LuMn0.5Ni0.5O3 in Pnma, orthorhombic, randomly substituted solid solution / HSE06 hybrid DFT / calculated electronic band gap 1.65 eV [observed: undoped LuNi0.5Mn0.5O3 (P21/c): band gap = 1.56 eV (UV-visible absorption)]
hafnon (HfSiO4), vacancy-vacancy pair (v_O–v_O) / PBE0 / Eb (energy cost of separating the pair) for v_O′′ + v_O′′ -> (v_O-v_O)′′′′ -0.13 eV
hexagonal BN, Zn at an interstitial site (Zn_i) / r2SCAN+rVV10 with HSE06 band edges / unpaired-spin count for q = +2 0.00 / unpaired-spin count for q = +1 1 / unpaired-spin count for q = 0 0.00 / unpaired-spin count for q = -1 1
cubic perovskite RbNiF3(110) slab, terminated by a half-occupied layer of F, with RbNiF beneath / r2SCAN+U / local moment on the nickel atoms nearest the surface 1.67 μ_B
triclinic C10H13O11Pr(100) slab in P-1, triclinic, terminated by H (out of CH2O2), with H (out of 3 H), 2 O, a half-occupied layer of O, 2 H (out of 3 H), H, CHO2 (out of CH2O2) and O beneath, from the bulk band edges / r2SCAN+rVV10 (remark: 4f levels left out) / ionisation energy 7.00 eV
Mn0.5Pb0.5Se in Fm-3m, cubic, randomly substituted solid solution / r2SCAN+rVV10 / cell volume per atom 24.8 Å^3/atom
zincblende BAs, Br diffusing interstitially, 1- charge state / r2SCAN meta-GGA / ΔEm for 3D migration 1.01 eV
full-Heusler Co2MnSi, dilute solid solution of strontium / r2SCAN meta-GGA (remark: it replaces Mn; with a chemical potential of -1.0 eV for the replaced atom) / enthalpy of solution from the pure element 4.59 eV
CuGePS in R3m, Mg on Cu's site / HSE06 hybrid DFT / E(+1/0) - E_VBM 0.62 eV / E_CBM - E(+1/0) 0.03 eV
cubic perovskite CsSrF3(210) slab, SrF2-terminated, with CsF beneath, from the bulk band edges / r2SCAN meta-GGA / ionisation energy 7.01 eV
trigonal Mg3Bi2(01-11) slab, Bi-terminated, with Mg beneath / r2SCAN+rVV10 / outward displacement of the outermost Bi atoms relative to the slab centre 0.22 Å
2H-CuScO2 in P63/mmc, hexagonal, Zr substituting for Sc (Zr_Sc), growth conditions most conducive to defect formation / r2SCAN with HSE06 band edges / ΔHf (EF = E_VBM + Eg/2) 1.57 eV
Sc2Mo3Si4 in Pnma, (100) surface, ending in half a plane of Sc over Si, Mo3Si2, Si, Si, Mo3Si2, Si, 4 Sc and Si / r2SCAN meta-GGA / direction-averaged surface stress (tensile positive) 2.4 N/m
tetragonal YbPd2Ge2(001) slab in I4/mmm, tetragonal, Yb-terminated, with Ge beneath / r2SCAN meta-GGA / work function 2.65 eV
tetragonal LaNi2Sn2(001) slab in P4/nmm, tetragonal, La-terminated, with Sn beneath / r2SCAN meta-GGA / work function 2.15 eV
orthorhombic La3Cu(010) slab in Cmcm, orthorhombic, La-terminated, with 2 La beneath / r2SCAN meta-GGA / work function 3.11 eV